DFT results

L12 Fe3Pt (space group Pm-3m), +1.5% biaxial strain in the (111) plane; DFT-PBEsol; average volume per atom: 13 Å³/atom [expt.: unstrained Fe3Pt (Pm-3m): volume 14.49 Å³/atom (diffraction)]